formula  space group  case  functional  result  experimental value
wurtzite BeO  -  neutral V_{O}, 36-atom simulation cell  LDA  computed widest gap near the Fermi level 4.729 eV; computed gap between filled and empty levels 4.729 eV  undoped BeO (wurtzite, P63mc): band gap 10.6 eV
MgGeN₂  P3m1, No. 156  -  r²SCAN+D3(BJ)  lowest optical phonon at the zone centre (negative if imaginary) 164.6 cm⁻¹  -